PbBrF (P4/nmm): calculated and measured properties

### Lattice constant a
| source | value | notes |
|---|---|---|
| OFR2 | 4.146 Å | calculated |
| vdW-DF3-opt2 | 4.187 Å | calculated |
| DFT (PBE) | 4.156 Å | calculated |
| DFT (r2SCAN) | 4.177 Å | calculated |
| DFT (PBEsol) | 4.145 Å | calculated |
| HSEsol | 4.136 Å | calculated |
| HSE06+D3 | 4.151 Å | calculated |
| LAK | 4.261 Å | calculated |
| hybrid DFT (HSE06) | 4.152 Å | calculated |
| r²SCAN+rVV10 | 4.17 Å | calculated |
| r²SCAN+D4 | 4.174 Å | calculated |
| DFT (LDA) | 4.102 Å | calculated |
| r²SCANh | 4.173 Å | calculated |
| PBE0 | 4.163 Å | calculated |
| lab | 4.19 Å | E0_1 type |
| lab | 4.18 Å | PbFCl type |

### Lattice constant c
| source | value | notes |
|---|---|---|
| r²SCAN+D3 | 7.604 Å | calculated |
| revTPSS | 7.577 Å | calculated |
| r²SCAN+rVV10 | 7.556 Å | calculated |
| rVV10 | 7.658 Å | calculated |
| r²SCAN+D4 | 7.634 Å | calculated |
| hybrid DFT (HSE06) | 8.049 Å | calculated |
| vdW-DF3-opt2 | 7.571 Å | calculated |
| DFT (PBE) | 8.33 Å | calculated |
| vdW-DF2 | 8.031 Å | calculated |
| DFT (r2SCAN) | 7.733 Å | calculated |
| DFT (LDA) | 7.382 Å | calculated |
| BEEF-vdW | 8.664 Å | calculated |
| PBE0 | 7.939 Å | calculated |
| DFT (PBEsol) | 7.545 Å | calculated |
| lab | 7.59 Å | - |

### Melting point
| source | value | notes |
|---|---|---|
| DFT (r2SCAN) | 732.5 K | calculated |
| lab | 834 K | PbFCl type |

### Volume
| source | value | notes |
|---|---|---|
| vdW-DF3-opt1 | 21.84 Å³/atom | calculated |
| DFT (r2SCAN) | 22.53 Å³/atom | calculated |
| PBEsol, at 300 K with vibrations, on the crystal relaxed again in that | 22.32 Å³/atom | calculated |
| MACE-MPA-0 (machine-learned potential) | 23.89 Å³/atom | calculated |
| hybrid DFT (HSE06) | 23.16 Å³/atom | calculated |
| optB88-vdW | 22.56 Å³/atom | calculated |
| DFT (LDA) | 20.7 Å³/atom | calculated |
| DFT (PBE) | 24.55 Å³/atom | calculated |
| MS2 | 22.14 Å³/atom | calculated |
| HSE06+D3 | 21.56 Å³/atom | calculated |
| r²SCANh | 22.44 Å³/atom | calculated |
| PET-MAD-S 1.6 (machine-learned potential) | 22.5 Å³/atom | calculated |
| PBE0 | 22.93 Å³/atom | calculated |
| DFT (PBEsol) | 21.59 Å³/atom | calculated |
| lab | 22.10 Å³/atom | diffraction |